Calculated properties

At the ωB97M-V/SMD//B3LYP-D4 level, the bond-breaking attack of two HF on the Si–Si bond of the Si model cluster Si(SiH3)F2-SiH3 in water (3 additional explicit water molecules, 1 M preassociated etchant, associative pathway) (remark: this method missed its lab check) shows a gas-phase electronic part of the Gibbs energy barrier at 25 °C of 64.0 kJ/mol, a continuum solvation part of the Gibbs energy barrier at 25 °C of -27.5 kJ/mol, a zero-point part of the Gibbs energy barrier at 25 °C of -0.1 kJ/mol, a thermal enthalpy part of the Gibbs energy barrier at 25 °C of 0.0 kJ/mol and an entropic (-TΔS) part of the Gibbs energy barrier at 25 °C of 53.2 kJ/mol.
At the ωB97X-D3(BJ) level, gaseous Mg(CF3)Cl⁻ (doublet, anion of: chloro(trifluoromethyl)magnesium) shows a Hirshfeld charge on the Mg atom of 0.07 e, a Hirshfeld charge on the trifluoromethyl ligand of -0.57 e, a Hirshfeld charge on the Cl atom of -0.49 e, a Hirshfeld spin population on the Mg atom of 0.86, a Hirshfeld spin population on the trifluoromethyl ligand of 0.09 and a Hirshfeld spin population on the Cl atom of 0.05.
According to r²SCAN, LiPt7 in Fm-3m has a lattice constant a of 7.797 Å. Experiment gives LiPt7 (Fm-3m) a = 7.725 Å (diffraction).
At the r2SCAN+rVV10 level, the reaction Bi (adatom) + As (top layer) → Bi (top layer) + As (adatom) (an adatom's exchange into the top layer) on clean AlAs(110) (1.36 nm² cell) (remark: not checked against measurements) shows a reaction energy of 0.97 eV.